B1 calcium sulfide, at 1 gigapascals | PBE+D3(BJ) | volume: 22.0 Å³/atom; vs lab value: CaS (Fm-3m) at ambient pressure: volume 23.03 Å³/atom (diffraction)
B3 beryllium telluride, uniaxial strain ε = -0.5% along [111] | GFN1-xTB (tight binding) | volume: 21.3 Å³/atom
wurtzite zinc sulfide (space group P6_3mc), +1% isotropic strain within the (0001) plane | PBEsol+D3(BJ) | electron effective mass: 0.18 m0; vs lab value: unstrained ZnS (P63mc): electron mass 0.28 m_e (experimental value quoted from Madelung's 1992 compilation)
3C-SiC (space group F-43m) | r2SCAN meta-GGA | volume: 10.3 Å³/atom; vs lab value: volume 10.35 Å³/atom (diffraction)